compound, symmetry, system, functional, remark, result, measured
c-zirconium(IV) oxide, -, -, DFT (r2SCAN), -, volume 11.0 Å³ per atom, volume 10.99 Å³/atom (diffraction)
MoSe₃ (molybdenum triselenide), Pm-3m, -, DFT-PBE, -, volume 30.2 Å³ per atom, -
GaTe (gallium monotelluride), -, 2D sheet, PBE+D3, -, conduction band minimum below the vacuum level 3.86 eV, -
HfTi3Si4, P21/m, -, PET-OMat-S (machine-learned potential), -, total energy minus that of the Pm configuration in which 30% of pairs are unlike 2.409 meV atom⁻¹, -
InAl₃O₆, Pm, -, DFT (r2SCAN), -, E_form -2.72 eV per atom, -
HgMgSeTe, R3m, -, DFT-PBE, -, B_0 37 GPa, -
Co₂Ge (dicobalt germanide), Pnma, -, DFT-PBEsol, doubtful, E_form -0.22 eV per atom, -
Hf₃Mo₂N₅, R-3m, -, SCAN, doubtful: it includes the strain energy of another functional's geometry, E_form -1.27 eV per atom, -